Task: estimate the PBE result for LiBaGaF6 in F-43m.
Answer: volume 14.3 Å³/atom

Task: estimate the r2SCAN result for RhZrNb₂S₆ in P6₃22.
Answer: volume 18.2 Å³/atom

Task: estimate the r2SCAN+U result for NiMnO3 in R3c.
Answer: spin polarisation of a current along its best direction 0.0 %, largest altermagnetic splitting 0.00 eV, mean altermagnetic splitting 0.000 eV and lead of the best altermagnetic order over the best other -23.1 meV per magnetic atom

Task: estimate the r2SCAN result for tetragonal Ta₅Si₃.
Answer: volume 15.8 Å³/atom
As measured, it has a volume of 15.44 Å³/atom (diffraction).

Q: What does HSE06 give for K2B2S3O13 in P1?
A: The theoretical band gap is 7.81 eV.

Task: estimate the PBE+D3 result for NH₄PCl₄ in P2₁.
Answer: density 1.73 g/cm³

Task: estimate the r2SCAN+rVV10 result for BaIn₂SiS₆ in P1.
Answer: density 3.91 g/cm³, energy above competing phases 10 meV/atom and cohesive energy 4.25 eV/atom

Q: What does r2SCAN give for Tl₂BaO₄ in Fd3̄m?
A: The formation energy is -1.39 eV/atom.